Calculated properties

1. ferroelectric NaNO₂, under uniaxial strain of +0.8% in the [010] direction: DFT-PBEsol unit cell dimension a 3.555 Å, b 5.463 Å, unit-cell parameter c 5.522 Å, density 2.136 g/cc, mean nearest-neighbour distance 1.568 Å, shortest center-to-vertex distance in the N coordination polyhedron 1.263 Å [measured: NaNO2 (Imm2): a = 3.518, b = 5.382, c = 5.535 Å (120 K, on the paper's own axes); unstrained NaNO2 (Imm2): density = 2.17 g/cm³]
2. Co₂Pd₄Ge₂Si in Pm, same cell size and shape as Pt₂Pd₄Ge₂Si: DFT-PBE net spin moment 0.21 μ_B/atom
3. Li₂TaAsO₆ in R3̄: DFT-PBE harmonic mean of the directional hole effective masses 2.516 m_e
4. NbWMo2S8 in Pmm2, +4.5% shear strain between [100] and [001]: r²SCAN+D3(BJ) mean nearest-neighbour distance 2.397 Å, shortest center-to-vertex distance in the W coordination polyhedron 2.394 Å, maximum distance from W to its first-shell neighbors 2.429 Å
5. Bi2RuFeO6 in R3, -2% biaxial strain in the (0001) plane: DFT-PBE net spin moment 0.39 μ_B/atom
6. EuIn₂Si₂ in P4mm, under uniaxial strain of +2.4% in the [001] direction: PW91 net spin moment 1.40 μ_B/atom
7. L12 La₃In: DFT-PBEsol elastic constant C44 26.78 GPa, Poisson's ratio (Voigt–Reuss–Hill average) 0.293, polycrystalline longitudinal sound velocity 3.157 km/s, S-wave velocity of the polycrystalline material 1.709 km/s, Debye temperature from elastic constants 181.5 K
8. PtPdTe₂Se₂ in P3m1: PET-MAD-S 1.6 (machine-learned potential) cell volume per atom 23.3 A^3/atom
9. BaSr₂Zr₃O₉ in P4/mmm: DFT (LDA) (remark: doubtful: it includes the strain energy of another functional's geometry) formation energy -3.64 eV per atom
10. zinc-blende InP in F4̄3m, biaxial ε_∥ = -1%, (001) plane: GFN1-xTB (tight binding) E_strained − E_unstrained 1.304 meV per atom, ⟨σ_∥⟩ (tension positive) -0.789 GPa
11. rock-salt CsBr in Fm3̄m, biaxial ε_∥ = -1.5%, (001) plane: MACE-MPA-0 (machine-learned potential) cell volume per atom 48.2 A^3/atom
12. Ti2NbN3 in Immm: DFT (LDA) density of electronic states g(E) within roughly 0.2 eV on either side of the Fermi level 0.408 states/eV per atom